Computed values

Mg3STe2 [P3m1]
functional: GAM
lowest optical phonon at the zone centre (negative if imaginary): 24.53 cm⁻¹

Cd1 Se4 Te2 Zn5 [P31m]
functional: DFT-r2SCAN
volume: 26 Å³/atom

Nb3 W2 [C2/m]
functional: BEEF-vdW
volume: 17 Å³/atom

TiSiO4 [Pmmm]
functional: DFT-PBEsol
lowest optical phonon at the zone centre (negative if imaginary): -129.2 cm⁻¹

K2HfHF5 [Amm2], at 4 GPa
functional: DFT-HSE06
theoretical band gap: 6.8 eV

Ba3 Ca1 Se2 Te2 [Imm2]
functional: AM05
remark: doubtful: it includes the strain energy of another functional's geometry
formation energy: -2.0 eV/atom

Se1 Sn3 Te2 [P-3m1], ordered P-3m1 structure with 17% unlike-atom pairs
functional: PET-OMat-S (machine-learned potential)
energy relative to the P-3m1 order with 33% unlike pairs: 0.708 meV/atom

F6 Ti1 Zn1 [R-3]
functional: DFT-r2SCAN
formation energy: -3.3 eV/atom

Hf1 Rh1 [Pmma]
functional: PET-OMAD-S (machine-learned potential)
remark: doubtful: it relaxed to a cell whose proportions differ from the given one's by over 8%
elastic Debye temperature: 185.8 K
experiment: Hf1 Rh1 (phase not stated): Debye temperature = 270 K (calorimetric, annealed 3 h at 1600 C)

Ge2 Sb1 Sc1 Te5 [P3m1], +2% biaxial strain parallel to (0001), zero out-of-plane strain
functional: M11
theoretical band gap: 3.9 eV

Co3 Mo1 [I4/mmm]
functional: DFT-r2SCAN
remark: doubtful: it includes the strain energy of another functional's geometry
formation energy: 0.1 eV/atom
experiment: Co3 Mo1 (P63/mmc): formation enthalpy = -21.2 kJ/mol (298 K, solid-electrolyte emf data)

Mn2 Ni4 Pd1 Pt1 [Pmmm], ε_biax = +2.25% in the (001) plane
functional: DFT-PBEsol
volume: 12 Å³/atom

C4 N1 V4 W1 [R-3m]
functional: DFT-r2SCAN
density of states within about 0.2 eV of the Fermi level: 0.501 states/eV per atom
shear modulus (Hill average): 204.4 GPa
Young's modulus (Hill average): 508.0 GPa
elastic constant C11: 615.0 GPa
elastic constant C12: 169.2 GPa
elastic constant C13: 202.9 GPa

C6H6In2F2O4 [P-1]
functional: r2SCAN+D4
formation energy: -0.7 eV/atom

Co3 Cr2 Ir3 [Fmmm], under uniaxial strain of +1.5% in the [100] direction
functional: DFT-PBEsol
remark: doubtful
net magnetic moment: 0.1 μB/atom

orthorhombic KCNS
functional: DFT-PBEsol
mean electronic relative permittivity: 2.958
long-wavelength refractive index (mean over directions): 1.720
experiment: refractive index = 1.66 (at 589 nm)